crystal & space group & expt. & method & remark & result \\
\hline
ordered Cs₀.₅Rb₀.₅H & P4/mmm & - & r2SCAN+rVV10 & - & cell volume per atom 29.0 Å³/atom \\
Cd₆FeO₈ & I4/mmm & - & r2SCAN+U & - & saturation magnetization 0.23 T \\
Al₄Ca₂Pt₃Zn & P4̄m2 & - & r2SCAN & - & ΔEf -0.92 eV atom⁻¹ \\
MnSnTi & P6₃/mmc & - & r2SCAN & - & absorption cross section per unit volume of a small sphere in water from 400 to 700 nm 15 μm²/μm³; absorption cross section per unit volume of a small sphere in water from 700 to 1350 nm 5.7 μm²/μm³ \\
MnSe₆Zr₃ & R3̄ & - & r2SCAN & - & avg. Bader vol. (Mn) 12.3 Å^3; avg. Bader vol. (Zr) 13.8 Å^3; avg. Bader vol. (Se) 30.0 Å^3 \\
PdSSe₂Y₄ & P2/m & - & r2SCAN & - & interband part of Im ε(ω) at a photon energy of 3 eV 5.2; interband part of Im ε(ω) at a photon energy of 5 eV 6.9 \\
AgCrS2 & P63/mmc & AgCrS2 (R3m): ordered moment = 2.66 μB (for Cr, at 1.5 K, by neutron diffraction, on a powder) & r2SCAN & - & maximum spin moment within an atomic sphere 2.75 μ_B; splitting between spin-up and spin-down bands averaged over the top 1 eV of filled states 0.004 eV; average spin splitting within 1 eV above the conduction band minimum 0.051 eV; energy of the lowest competing magnetic order relative to the lowest altermagnetic order 2.2 meV per magnetic atom \\
F₆LiPuRb₂ & Fm3̄m & - & r2SCAN+U & - & unsigned quadrupole coupling constant (QCC) of Li 0.024 MHz; highest nuclear quadrupole resonance frequency of lithium 0.012 MHz; electric field gradient (EFG) Vzz at fluorine nuclei 1.73 ×10²¹ V/m²; EFG asymmetry parameter η at the F site 0.07 \\
GeNPtSr₂ & P2₁/m & - & r2SCAN & - & real part of the dielectric function at 633 nm 1.5; imaginary part of the relative permittivity at 633 nm 1.8 \\
Y4BiSe2 & Cmcm & - & r2SCAN+rVV10 & - & cell volume per atom 26.9 Å³/atom \\
C₁₆H₂₀O & P1̄ & - & r2SCAN+rVV10 & - & m*_DOS (electrons) 13 m0; effective density of states for electrons at room temperature 1.2e+21 cm^-3; CB1–CB2 separation 0.09 eV; hole eff. mass 13 m0; effective hole mass for density of states calculations 9.1 m0; valence-band effective DOS at room temperature 6.8e+20 cm^-3 \\
Rb2TcCl5F & I4mm & - & r2SCAN+rVV10 & - & dNN(Tc–F) 1.94 Å; dNN(Tc–Cl) 2.35 Å; dNN(Rb–Cl) 3.44 Å \\
Ir₃Mg & Cmmm & - & r2SCAN & - & width of the hyperbolic region 0.00 eV; average imaginary part of the interband relative permittivity (800–2500 nm) 59 \\
AlO₆TeY & P3̄1c & - & r2SCAN & - & r2SCAN Eg w/o SOC 4.48 eV \\
CuLa₃ & Cmcm & - & r2SCAN & metallic, and in good metals electrons carry most of the heat & B/G ratio 2.88; P-wave velocity VP 2.65 km/s; transverse sound velocity 1.29 km/s; average elastic wave velocity vm 1.45 km/s; Debye temperature (ΘD) 138 K; κL,min 0.30 W m⁻¹ K⁻¹ \\
Li2CoCrO4 & P2/m & - & r2SCAN+U & - & dNN(Co–O) 1.94 Å; dNN(Cr–O) 1.98 Å; dNN(Li–O) 2.08 Å \\